With r2SCAN+rVV10, we obtain for PbBi2HgTe4 in R-3m a ΔHf of -0.25 eV per atom.
With r2SCAN+rVV10, we obtain for KLi3P in P-3m1 a ΔHf of -0.53 eV per atom.
With r²SCAN, we obtain for SrCeO3 in Pnma a ΔHf of -3.43 eV per atom. Experiment gives it a formation enthalpy of -1687 kJ/mol (298.15 K, solution calorimetry in HCl + KI).
Calculations on Sr2TaSbO6 in C2/m with r²SCAN yield a ΔHf of -2.71 eV per atom.
With r2SCAN+rVV10, we obtain for KHg2 in P6/mmm a ΔHf of -0.27 eV per atom. As measured, KHg2 (Imma) has a formation enthalpy of -20 kcal/mol (298 K).
With r²SCAN, we obtain for SrGa2AsH2 in Cm a ΔHf of -0.50 eV per atom.
With r²SCAN, we obtain for Mg2Ir3Ge in P63/mmc a ΔHf of -0.40 eV per atom.
With GGA-PBEsol, we obtain for Ti2Se2S in Immm a ΔHf of -1.27 eV per atom.
With r²SCAN, we obtain for WC-type niobium(III) nitride a ΔHf of -1.33 eV per atom. When NbN (phase not stated) is measured, the formation enthalpy is -1.28 eV/atom (298 K).
Calculations on KHgSb in P63/mmc with optB86b-vdW yield a ΔHf of -0.37 eV per atom.
Calculations on AcTe in Fm-3m with GGA-PBEsol yield a ΔHf of -1.51 eV per atom.
Calculations on RhTe3 in C2/m with r2SCAN+D4 yield a ΔHf of -0.33 eV per atom.